Simulation summary

PBE0@PBE gives Ge5SiN8 (R-3m, rhombohedral) (biaxially strained by -2.4% in the (0001) plane) a calculated E_gap of 4.12 eV.

DFT-PBE predicts that lead zirconate titanate 50/50 (Pmm2, orthorhombic) (uniaxially strained by -1% along [001]) has a volume of 14.3 Å³/atom.

MACE-MPA-0 (machine-learned potential) predicts that zinc silicon nitride (P3m1, trigonal) (at a pressure of 6 GPa) has a wavenumber of the lowest-lying optical phonon at the Brillouin zone centre (negative if imaginary) of 159.7 cm-1.

DFT-PBEsol predicts that half-Heusler FeTaSb (+1% biaxial strain in (001), no Poisson relaxation) has a reciprocal of the direction-averaged inverse hole effective mass of 0.967 m0, a strain-induced change in total energy of 4.699 meV per atom and a mean biaxial stress (tension positive) of 4.433 GPa.

GFN1-xTB (tight binding) gives Ga3In2N5 (R3m, rhombohedral) (biaxially strained by -2.4% in the (0001) plane) a volume of 14.0 Å³/atom.

DFT-PBE predicts that AlGaSb2 (P-4m2, tetragonal) (at a pressure of 1 GPa) has a wavenumber of the lowest-lying optical phonon at the Brillouin zone centre (negative if imaginary) of 58.17 cm-1.

DFT-PBE gives Al2GaInN4 (Cm, monoclinic) (biaxially strained by +0.8% in the (001) plane) a unit cell dimension a of 12.04 Å, a unit cell dimension b of 3.278 Å, a cell parameter along the c axis of 5.643 Å, a density ρ of 4.974 g/cm^3, an average distance from each atom to its closest neighbor of 1.951 Å and a shortest bond length from Al to its first coordination sphere of 1.890 Å.

PBE+D3 gives Te4Se5 (P1) (P1 order with 67% unlike pairs) (remark: doubtful: it includes the strain energy of another functional's geometry) a configurational energy relative to the ordered P1 structure containing 89% unlike pairs of 12.22 meV per atom.

revPBE predicts that disodium metasilicate (Cmc2_1, orthorhombic) has an electron effective mass m* of 0.48 m0.

DFT-PBEsol predicts that CoRu (Pm-3m, cubic) has a magnetization M of 0.78 Bohr magnetons per atom.

DFT-PBE gives BaPbSO6 (F-43m) an average DOS within approximately ±0.2 eV of the Fermi level of 1.321 states/eV per atom, an arithmetic mean of the Voigt and Reuss shear moduli of 26.16 GPa, an E_Hill of 71.14 GPa, a single-crystal elastic constant C11 of 150.7 GPa, a single-crystal elastic constant C12 of 51.23 GPa and a single-crystal elastic constant C44 of 16.51 GPa.

DFT-PBE gives CsBaClBr2 (P4/mmm) (on the lattice of CsPbClBr2) a compression modulus of 31 GPa.

SevenNet-l3i5 (machine-learned potential) gives GaYO3 (R-3c, rhombohedral) a volume of 11.4 Å³/atom.

rev-vdW-DF2 predicts that Co6ZrVGe5 (P-6m2) has an average DOS within approximately ±0.4 eV of the Fermi level of 0.781 states/eV per atom.

PBE0 predicts that Ga2InScO6 (R3, rhombohedral) (biaxially strained by +1.5% in the (0001) plane) has a calculated E_gap of 4.98 eV.

DFT-r2SCAN gives InAg2 (P6_3/mmc, hexagonal) an average DOS within approximately ±0.2 eV of the Fermi level of 0.249 states/eV per atom.

DFT-PBE predicts that CaRhO2S (P4/mmm) has a volume of 15.2 Å³/atom.

DFT-PBE predicts that Zn3CdSe4 (Pm, monoclinic) (remark: doubtful: it includes the strain energy of another functional's geometry) has an enthalpy of formation of -0.67 eV/atom.

LAK gives Hf2V3N5 (R-3m) (-0.8% biaxial strain in the (0001) plane) an average DOS within approximately ±0.2 eV of the Fermi level of 0.613 states/eV per atom.

In the lab, Lu2O3 (Ia-3) shows a density of 9.41 g/cm³. DFT-PBE predicts that B-type lutetium(III) oxide has a density ρ of 9.945 g/cm^3, an average distance from each atom to its closest neighbor of 2.206 Å, a unit cell dimension a of 13.94 Å, a unit cell dimension b of 3.422 Å, a cell parameter along the c axis of 8.505 Å and a lattice parameter β (conventional cell) of 100.6 degrees.

In experiments on unstrained In7Te10 (R32), the volume is 35.52 Å³/atom (diffraction). PET-MAD-S 1.6 (machine-learned potential) gives In7Te10 (R32, rhombohedral) (biaxially strained by -2.4% in the (11-20) plane) a volume of 36.3 Å³/atom.

Measurements on CdIn2Se4 (pseudocubic, P-42m) find a band gap of 1.61 eV (300 K, indirect, optical). RPBE predicts that cadmium indium selenide (I-42m, tetragonal) has a calculated E_gap of 0.88 eV.

In experiments on Ba0.5Sr0.5TiO3 (alloy, Pm-3m), the optical gap is 3.96 eV (film). vdW-DF-cx predicts that BST 50/50 (Pmm2, orthorhombic) (uniaxially strained by +1.5% along [100]) has a calculated E_gap of 1.80 eV.

DFT-PBE predicts that Pd2Cr4B (Fd-3m, cubic) has a unit cell dimension a of 11.26 Å.

GLLB-SC gives CaGa2Se4 (I-4) an electron effective mass m* of 0.29 m0.

PET-OMat-S (machine-learned potential) predicts that ZrSiC2 (R3m, rhombohedral) (remark: without LO-TO splitting) has a highest Γ-point phonon frequency of 749 cm-1.

DFT-PBEsol gives MnCdGeO4 (Imma, orthorhombic) a first-shell O bond distance (max.) of 2.292 Å.

r2SCAN+rVV10 gives ZnSnS2 (Pm, monoclinic) a calculated E_gap of 0.00 eV.

DFT-PBE predicts that MgCd3S3Se (R3m) has a reciprocal of the direction-averaged inverse hole effective mass of 0.385 m0.

DFT-r2SCAN predicts that GeSi11 (Pmm2, orthorhombic) has a calculated E_gap of 0.75 eV.

rev-vdW-DF2 predicts that FePC (R-3m, rhombohedral) has a density ρ of 4.488 g/cm^3, an average distance from each atom to its closest neighbor of 1.985 Å, a unit cell dimension a of 2.543 Å, a cell parameter along the c axis of 39.17 Å and a mean Fe-site bond distance (CN = 15) of 2.848 Å.

Experimentally, ZnS (P63mc) has a volume of 19.81 Å³/atom (4-layer polytype, diffraction). PW91 predicts that 4H-ZnS (P63mc) has a volume of 20.6 Å³/atom.